Simulation summary

crystal	symmetry	system	experiment	theory	remark	result
Pb3CdSe4	C2/m	-2.25% biaxial strain in the (010) plane	-	PBEsol	without LO-TO splitting	highest optical phonon frequency at Γ 158 cm⁻¹
BeCd$_5$Se$_2$Te$_4$	#156	-	-	PBEsol	doubtful	c-axis phonon thermal conductivity κ$_{ph}$ at T = 300 K 2.461 W/mK
TiZr$_2$N	#71	-	-	HSE06	-	near-Fermi-level density of states (DOS, window half-width ≈ 0.2 eV) 0.374 states/eV per atom; avg. Fermi velocity v$_F$ 4.602 10⁵ m/s; G$_{VRH}$ 91.76 GPa; Young's modulus (Voigt–Reuss–Hill average) 230.6 GPa; VRH Poisson's ratio 0.257; polycrystalline longitudinal elastic wave velocity v$_l$ 6.793 km s⁻¹
Cd$_4$ZnSSe$_4$	#160	-	-	r²SCAN	-	min. optical phonon freq. at Γ (imag. as negative) 24.97 cm⁻¹
LiMgPtBi	#216	-	-	TM	-	near-Fermi-level density of states (DOS, window half-width ≈ 0.2 eV) 0.212 states/eV per atom; avg. Fermi velocity v$_F$ 6.251 10⁵ m/s
CaB$_2$SiO$_6$	#148	-1% isotropic strain within the (11-20) plane	-	RS-DDH	-	calculated lowest direct bandgap 9.503 eV
Rb$_6$OTe$_2$	#225	-	-	DD-r2SCANH	-	calculated lowest direct bandgap 3.082 eV
Sr$_4$S$_3$Se	#221	-	-	LDA	-	reciprocal of the direction-averaged inverse hole effective mass 0.450 m0; G$_{VRH}$ 35.28 GPa; Young's modulus (Voigt–Reuss–Hill average) 87.52 GPa; C$_{11}$ 132.3 GPa; C$_{12}$ 18.15 GPa
HfMoZrCN$_2$	#63	-	-	r²SCAN	-	mean atomic volume 11.5 Å³ per atom
BaRh$_2$Cu	#166	-	-	rev-vdW-DF2	-	near-Fermi-level density of states (DOS, window half-width ≈ 0.2 eV) 1.045 states/eV per atom; avg. Fermi velocity v$_F$ 1.784 10⁵ m/s
B$_2$NP	#160	+4.5% isotropic strain within the (10-10) plane	-	HSE06	-	mean atomic volume 9.3 Å³ per atom
Hf$_3$TiIn	#44	under uniaxial strain of +1% in the [100] direction	-	MACE-MPA-0 (machine-learned potential)	-	mean atomic volume 21.3 Å³ per atom
CsKH$_2$S$_2$	#6	-1% isotropic strain within the (100) plane	-	HISS	-	calculated lowest direct bandgap 4.633 eV
Mg3ZnSe4	R-3m	at 7.5 GPa	-	PET-OMat-S (machine-learned potential)	-	mean atomic volume 18.6 Å³ per atom
NaH$_3$N$_3$C$_3$O$_3$Cl	#160	-1.5% isotropic strain within the (0001) plane	-	r²SCAN	-	calculated band gap E$_g$ 5.46 eV
SrGaAlS$_4$	#125	-	-	PET-OMat-S (machine-learned potential)	without LO-TO splitting	highest optical phonon frequency at Γ 469 cm⁻¹
Ba$_2$CaBi$_2$	#164	-	-	r²SCAN	-	E$_f$ -1.04 eV/atom
ZnIn$_4$P$_4$S	#160	-	-	PBEsol	-	reciprocal of the direction-averaged inverse hole effective mass 0.158 m0; G$_{VRH}$ 31.32 GPa; Young's modulus (Voigt–Reuss–Hill average) 81.25 GPa; C$_{11}$ 115.4 GPa; C$_{12}$ 45.98 GPa
HgTe	P3221	+1.2% shear strain between [11-20] and [0001]	HgTe (zinc blende, F-43m): highest zone-centre phonon 116 cm⁻¹ (film, 1.5 K, resonant Raman scattering)	optB88-vdW	without LO-TO splitting	highest optical phonon frequency at Γ 157 cm⁻¹
AuCuIn2O4	P-6m2	at 4 GPa	-	r2SCAN+SOC	-	mean atomic volume 13.8 Å³ per atom
BaVSbO$_6$	#149	-	-	r2SCAN+D3(BJ)	-	conduction-band effective mass 1.09 m0
LaSi$_2$NbO$_8$	#82	-	-	r2SCAN+rVV10	-	reciprocal of the direction-averaged inverse hole effective mass 1.191 m0
MoInOCl$_4$	#5	-	-	r2SCANh	-	net magnetic moment μ 0.14 μB/atom
HfSeTe	P-3m1	-	-	r2SCAN+rVV10	without LO-TO splitting	highest optical phonon frequency at Γ 215 cm⁻¹